Simulation summary

Q: What does DFT-PBEsol give for the TaCu(10-10) surface in R-3m (6.4 Å thin film)?
A: The work function is 4.67 eV.

Q: What does DFT (LDA) give for the Tl2PbSnTe4(1 0 0) surface in C2/m (22.2 Å thin film)?
A: The work function is 4.43 eV.

Task: estimate the r²SCAN+rVV10 result for the HfTi2N3(1 1 0) surface in I4/mmm (4.4 Å thin film).
Answer: work function 2.43 eV

Q: What does DFT-PBE give for a (110) film of RuTi (about 9 Å thick, with Al for the outermost Ti)?
A: The work function is 4.59 eV.

Task: estimate the DFT (LDA) result for the InGa2As3(0 1 0) surface in Imm2 (6.1 Å thin film).
Answer: work function 5.17 eV

Q: What does DFT-PBE give for the GaSb(1 0 0) surface in I-4m2 (16.6 Å thin film)?
A: The work function is 4.22 eV.
Experiment gives GaSb (F-43m) a work function of 4 eV (single crystal, (100) face, p-type).

Task: estimate the DFT (r2SCAN) result for the (100) surface of HfZrSi2 in P21/m (10.6 Å film).
Answer: work function 3.59 eV

Task: estimate the DFT (r2SCAN) result for the Ta2NbC3(0 1 0) surface in Immm (6.7 Å thin film).
Answer: work function 3.50 eV

Task: estimate the DFT (r2SCAN) result for the (010) surface of Zr2NbCN2 in Imm2 (4.5 Å film).
Answer: work function 2.68 eV

Q: What does DFT (LDA) give for a sheet of graphite (C) in P63/mmc (3 layers)?
A: The work function is 4.51 eV.
Measurements on C (graphene, P63/mmc) find a work function of 4.34 eV (monolayer, film).

Q: What does DFT-PBE give for the ordered W0.75Mo0.25Si2(0 1 0) surface in Cmmm (3.9 Å thin film)?
A: The work function is 4.49 eV.

Q: What does DFT-PBE give for the Pd4Au3Ag2In3(0 1 0) surface in Imm2 (6.3 Å thin film)?
A: The work function is 4.40 eV.

Q: What does DFT-PBEsol give for the (0001) surface of Ni2Ga3 in P-3m1 (4.9 Å film)?
A: The work function is 4.67 eV.

Task: estimate the DFT-PBE result for the (10-10) surface of hcp Ir in P63/mmc (9.5 Å film).
Answer: work function 5.54 eV
In experiments on Ir (fcc, Fm-3m), the work function is 5.27 eV.

Task: estimate the DFT-PBEsol result for the LuNi4As2(0 0 1) surface in P42/mnm (3.7 Å thin film).
Answer: work function 4.46 eV

Task: estimate the PBE+D4 result for the monoclinic Ag2Te(0 0 1) surface (15.2 Å thin film).
Answer: work function 4.15 eV

Task: estimate the DFT (LDA) result for the Ta2NbAl9(1 0 0) surface in C2/m (20.4 Å thin film).
Answer: work function 4.52 eV

Task: estimate the DFT-PBEsol result for the B20 NiSi(0 0 1) surface in P213 (9.0 Å thin film).
Answer: work function 4.68 eV
Experimentally, NiSi (Pnma) has a work function of 4.84 eV.

Task: estimate the DFT-PBE result for the rock salt ZrN(0 0 1) surface in Fm-3m (13.8 Å thin film).
Answer: work function 2.31 eV
In the lab, ZrN (Fm-3m) shows a work function of 3.9 eV.

Q: What does DFT-PBEsol give for the EuO(1 1 0) surface in Fm-3m (3.5 Å thin film)?
A: The work function is 2.29 eV.
As measured, EuO (Fm-3m) has a work function of 1.8 eV.

Q: What does PBE+D3(BJ) give for an atomically thin sheet of TiSn2S3Se3 in R3 (2 ML) (remark: doubtful)?
A: The work function is 5.98 eV.

Q: What does PBE+D3(BJ) give for the (100) surface of CuSe2 in Pnnm (7.5 Å film)?
A: The work function is 4.95 eV.

Task: estimate the DFT-PBEsol result for the NiFe(11-20) surface in R-3m (8.7 Å thin film).
Answer: work function 4.41 eV

Q: What does r²SCAN+D3(BJ) give for an atomically thin sheet of ordered Zr0.5Ti0.5Se1.5Te0.5 in Pm (2 ML) (remark: doubtful)?
A: The work function is 5.19 eV.